Computed values

* Cu3Au-type HfPt3: vdW-DF2 volume 17.8 Å³/atom; vs expt.: HfPt3 (P63/mmc): volume = 15.83 Å³/atom (diffraction)
* Ga2AlN2P (P3m1): MACE-MPA-0 (machine-learned potential) volume 14.0 Å³/atom
* Au2In2SnSb (R3m): r2SCAN volume 24.8 Å³/atom
* TiPtSi (F-43m), +0.5% biaxial strain in the (001) plane: r2SCAN volume 16.9 Å³/atom